CsCr5Te8 (C2/m), at p = 0.5 GPa by DFT-PBEsol -> net magnetic moment μ 1.1 μ_B/atom
Zr2Au4Mg3 (P-3m1) by DFT-HSE06 -> DOS near E_F (about ±0.2 eV) 0.390 states/eV per atom
Li3AsSSe3 (Cm) by PET-OMat-S (machine-learned potential) -> Hill-averaged shear modulus G_H 9.49 GPa, Young's modulus (Voigt–Reuss–Hill average) 25.44 GPa, Poisson's ratio (Hill) 0.340, polycrystalline longitudinal elastic wave velocity v_l 3.484 km s⁻¹, transverse elastic wave velocity in the polycrystal 1.716 km s⁻¹, θ_D from the mean sound velocity 200.3 K
La2NiPtO6 (P21/c), spins alternating (001) planes by BEEF-vdW -> largest on-site spin moment 1.459 μ_B
Cu2O (Fm-3m) by DFT-PBEsol -> volume 11 Å³ per atom [observed: Cu2O (Pn-3m): volume = 12.96 Å³/atom (diffraction)]
ScPt5As (P4/mmm), cell parameters taken from ScPt5P by HISS -> calculated energy band gap 0.0 eV
La3Y2GaO9 (P3m1) by DFT-HSE06 -> calculated energy band gap 2.7 eV
Zn4Sn3SiP8 (C2), +2.4% equibiaxial strain in (001) by PET-MAD-S 1.6 (machine-learned potential) -> strain energy per atom 11.45 meV/atom, average in-plane stress (σ_xx + σ_yy)/2 (tensile > 0) 3.426 GPa
Mo4W5 (C2/m), -3% equibiaxial strain in (001) by EAM (force field) -> volume 15 Å³ per atom
KCdCl2Br (P4/mmm) by DFT-r2SCAN -> CBM effective mass 0.25 mₑ
ScAlCl6, two-dimensional structure by DFT-PBEsol -> E_vac − E_VBM 8.0 eV
Mg2LuTaO6 (R3) by DFT-r2SCAN -> mass density 7.263 g cm⁻³, mean nearest-neighbor separation 2.007 Å, a 5.276 Å, lattice parameter c 14.24 Å, average of the 6 shortest interatomic distances from the Lu site 2.228 Å
Mn3Pt5 (P2/m), +1% biaxial strain in the (001) plane, other dimensions held by HISS -> calculated energy band gap 0.0 eV
BaSrYFeO6 (F-43m) by DFT-PBEsol (remark: doubtful: the gap is so narrow that the bands may be inverted) -> hole effective mass (harmonic mean over directions) 1.305 mₑ
Cd5STe4 (R-3m) by DFT-r2SCAN -> ΔE_f -0.4 eV/atom
Ba5As3 (P63/mcm), +4.5% biaxial strain in the (0001) plane by DFT-PBEsol -> DOS near E_F (about ±0.4 eV) 0.565 states/eV per atom, strain energy per atom 30.85 meV/atom, average in-plane stress (σ_xx + σ_yy)/2 (tensile > 0) 2.708 GPa